{"formula": "Ag3BaLa2", "sg": "No. 123", "xc": "mBEEF", "density of states within about 0.2 eV of the Fermi level [states/eV per atom]": 0.843}
{"formula": "AuBe", "sg": "P213", "xc": "SG4", "remark": "doubtful: the k-mesh, or the interpolation on it, may be too coarse", "density of states within about 0.2 eV of the Fermi level [states/eV per atom]": 0.232}
{"formula": "BiNaO6Ti2", "sg": "No. 146", "xc": "HSE03+SOC", "lowest optical phonon at the zone centre (negative if imaginary) [cm⁻¹]": 68.96}
{"formula": "MgO4Zn3", "sg": "No. 115", "xc": "HSE06 hybrid DFT", "calculated smallest direct gap [eV]": 2.793, "observed": "Mg0.25Zn0.75O (alloy, wurtzite, P63mc): band gap 3.8 eV (film, 300 K, optical absorption)"}
{"formula": "VWRhNi", "sg": "Pmmm", "case": "on the lattice of VWRhPt", "xc": "HSE12", "density of states within about 0.2 eV of the Fermi level [states/eV per atom]": 0.433, "spin polarisation near the Fermi level [%]": -9.62, "largest spin moment on one atom [μB]": 1.739}
{"formula": "Br4ClGa2I", "sg": "No. 1", "xc": "r2SCAN+D3(BJ)", "remark": "without LO-TO splitting", "highest zone-center phonon frequency [cm⁻¹]": 263}
{"formula": "Cd2P4SiSn", "sg": "No. 82", "xc": "DFT-LDA", "calculated smallest direct gap [eV]": 0.991}
{"formula": "AlBP2", "sg": "No. 115", "case": "-1% uniaxial strain parallel to [110]", "xc": "mTASK", "calculated smallest direct gap [eV]": 1.630}